Calculated properties

Compound & Space group & Theory & Result & experimental value \\
\hline
Co4Ni4Pd & Cmcm & DFT-r2SCAN & mass density 9.55 g/cm^3; energy above the convex hull of competing phases 42 meV atom⁻¹; cohesive energy (E_coh) 4.61 eV atom⁻¹; electronic density of states at the Fermi level N(E_F) 0.62 per eV per atom & - \\
AgGaTe2 & I-42d & DFT-r2SCAN & calculated band-gap energy 0.7 eV & band gap 1.32 eV \\